Computed values

With DFT (PBEsol), we obtain for MgCoO2 (P3m1) a largest spin moment on one atom of 2.518 μB.

With r2SCAN meta-GGA, we obtain for Cd2MnNb2O8 (C2/c) a largest spin moment on one atom of 4.540 μB.

Calculations on NaMnH3 (Pm-3m) with PBE0 (remark: not the ground state) yield a largest spin moment on one atom of 4.207 μB.

With DFT (PBEsol), we obtain for BaFe2HfO6 (R3) (-3.6% equibiaxial strain in (0001)) a largest spin moment on one atom of 3.595 μB, an energy relative to the unstrained cell of 31.47 meV/atom and a mean in-plane stress, positive in tension of -11.81 GPa.

With LDA (VWN)+U, we obtain for MnBi2Se4 (R-3m) a largest spin moment on one atom of 4.545 μB. In experiments on MnBi2Se4 (C2/m), the ordered moment is 3.45 μB (single crystal, for Mn, 4.2 K, single-crystal neutron diffraction).

Calculations on Sr6Cr5PtO18 (P3m1) with PBE+U yield a largest spin moment on one atom of 2.830 μB.

Calculations on CrVO4-type PVO4 with PBEsol0 (remark: not the ground state) yield a largest spin moment on one atom of 1.535 μB. As measured, it has an ordered moment of 0.8 μB (for V, 2 K, neutron powder diffraction).

With r2SCAN meta-GGA, we obtain for calcite-type CrBO3 a largest spin moment on one atom of 2.920 μB.

With rVV10, we obtain for MnCl2 (C2/m) (-2.4% equibiaxial strain in (001)) a largest spin moment on one atom of 4.313 μB, an energy relative to the unstrained cell of 6.337 meV/atom and a mean in-plane stress, positive in tension of -1.921 GPa.

Calculations on Sb2FeAlO6 (C2/m) with DFT (PBEsol) (remark: doubtful) yield a largest spin moment on one atom of 2.201 μB.

With rev-vdW-DF2, we obtain for MnNiP2S6 (C2) (+1.2% equibiaxial strain in (001)) a largest spin moment on one atom of 4.090 μB, an energy relative to the unstrained cell of 2.415 meV/atom and a mean in-plane stress, positive in tension of 1.782 GPa.

With DFT (PBEsol), we obtain for ZnCr2O4 (Fd-3m) (-2.4% biaxial strain in the (001) plane) (remark: not the ground state) a largest spin moment on one atom of 2.373 μB, an energy relative to the unstrained cell of 9.694 meV/atom and a mean in-plane stress, positive in tension of -6.465 GPa.

With DFT (PBEsol), we obtain for Ba2LaRuO6 (P-1) (+2% uniaxial strain along [100]) a largest spin moment on one atom of 1.948 μB, an energy relative to the unstrained cell of 0.165 meV/atom and a uniaxial stress, positive in tension of 0.417 GPa. In the lab, unstrained Ba2LaRuO6 (P-1) shows an ordered moment of 1.96 μB (powder, for Ru, neutron diffraction).

With PBE+U, we obtain for Mn2CoSn3O9 (C2/c) a largest spin moment on one atom of 4.600 μB.

Calculations on LiCoF4 (P21/c) (-3% axial strain in the [100] direction) with DFT (PBE) (remark: not the ground state) yield a largest spin moment on one atom of 2.937 μB, an energy relative to the unstrained cell of 1.751 meV/atom and a uniaxial stress, positive in tension of -1.738 GPa. As measured, LiCoF4 (P21/c) has an ordered moment of 3.62 μB (for Co, at 2 K, by neutron diffraction, on a powder).

Calculations on KNb2VO8 (Pmmn) with r2SCAN meta-GGA yield a largest spin moment on one atom of 0.000 μB.

Calculations on Sr5Ni2V3O14 (P-3m1) with PBE+U yield a largest spin moment on one atom of 1.760 μB.

Calculations on Ca2FeNbO6 (P21/m) with r2SCAN meta-GGA yield a largest spin moment on one atom of 4.090 μB.

Calculations on TiVO4 (Pmn21) with DFT (PBE) yield a largest spin moment on one atom of 0.731 μB and an energy relative to the P21/c structure of -4.83 meV/atom.

Calculations on Mn3Ir2Pt3 (Ibam) with DFT (PBE) yield a largest spin moment on one atom of 3.220 μB.

With PBE+U, we obtain for CsCo3F10 (Pma2) a largest spin moment on one atom of 3.220 μB.

Calculations on MgNi2B2O6 (Pnnm) with PBE+U yield a largest spin moment on one atom of 1.800 μB.

With PBE+U, we obtain for CoZnTi2O6 (P1) a largest spin moment on one atom of 2.720 μB.

With HSE06 hybrid DFT, we obtain for CdCl2-type NiCl2 (R-3m) (+1% equibiaxial strain in (0001)) a largest spin moment on one atom of 1.640 μB. As measured, unstrained NiCl2 (R-3m) has an ordered moment of 2.11 μB (for Ni).

Calculations on WVS4 (P-6m2) (+3% equibiaxial strain in (10-10)) with HSEsol yield a largest spin moment on one atom of 0.997 μB.

With DFT-LDA, we obtain for MnZnTe2 (Cm) a largest spin moment on one atom of 4.575 μB.

With SCAN, we obtain for beta-MnO2 (P42/mnm) a largest spin moment on one atom of 2.589 μB. In experiments on it, the ordered moment is 2.34 μB (for Mn).

With r2SCAN meta-GGA, we obtain for calcite-type VBO3 a largest spin moment on one atom of 1.904 μB.

With DFT (PBE), we obtain for Nb3Co4B7 (Cmcm) a largest spin moment on one atom of 0.140 μB.

With PBE+U, we obtain for Fe2PbSb3O8 (Ama2) a largest spin moment on one atom of 4.300 μB.

Calculations on LiMnPO4 (Fdd2) with DFT (PBE) (remark: not the ground state) yield a largest spin moment on one atom of 4.500 μB and an energy relative to the Pnma structure of 41.28 meV/atom. Experiment gives LiMnPO4 (olivine, Pnma) an ordered moment of 5.2 μB (for Mn, neutron diffraction).

Calculations on wurtzite-stannite Cu2MnGeS4 (+4.5% shear deformation between [001] and [100]) with DFT (PBE) yield a largest spin moment on one atom of 4.151 μB, an energy relative to the unstrained cell of 2.825 meV/atom and a shear stress of 1.034 GPa. Measurements on unstrained Cu2MnGeS4 (Pmn21) find an ordered moment of 4.3 μB (for Mn, neutron diffraction).